r2SCAN meta-GGA gives monoclinic CsMn2FeSe4 (P2) (remark: the magnetic order is undecided) a largest atomic magnetic moment of 4.09 μB and a μ0M of 0.22 T. r2SCAN meta-GGA gives GdY3S3 (Pm-3m) a largest atomic magnetic moment of 7.01 μB, a μ0M of 0.00 T, a Fermi-level spin polarization magnitude of 0.0 % and a ferromagnetic stabilization energy relative to the lowest competing magnetic order of -36 meV per magnetic atom. r2SCAN+U predicts that TiWO4 (I41md) has a largest atomic magnetic moment of 0.92 μB, a μ0M of 0.35 T and a ferromagnetic stabilization energy relative to the lowest competing magnetic order of 8 meV per magnetic atom. DFT (PBE) predicts that triclinic Zn3Mn5O12 (P1) has a largest atomic magnetic moment of 3.59 μB, a μ0M of 0.00 T and a ferromagnetic stabilization energy relative to the lowest competing magnetic order of -67 meV per magnetic atom. r2SCAN meta-GGA gives orthorhombic GdLuCu2Ge2 (Pmn21) a largest atomic magnetic moment of 7.05 μB, a μ0M of 0.74 T, a Fermi-level spin polarization magnitude of 54 % and a ferromagnetic stabilization energy relative to the lowest competing magnetic order of 3 meV per magnetic atom. r2SCAN meta-GGA predicts that Cs2NaCrI6 (P-3m1) has a largest atomic magnetic moment of 3.12 μB, a μ0M of 0.00 T and a ferromagnetic stabilization energy relative to the lowest competing magnetic order of -3 meV per magnetic atom. DFT (PBE) gives cubic MnPdTe (F-43m) a largest atomic magnetic moment of 4.17 μB, a μ0M of 0.00 T, a Fermi-level spin polarization magnitude of 0.0 % and a ferromagnetic stabilization energy relative to the lowest competing magnetic order of -47 meV per magnetic atom. r2SCAN+rVV10 predicts that rhombohedral ruthenium(III) bromide (R-3) has a largest atomic magnetic moment of 0.71 μB and a μ0M of 0.00 T. In experiments on it, the ordered moment is 0.74 μB (BiI3-type honeycomb, for Ru, 3 K, neutron powder diffraction).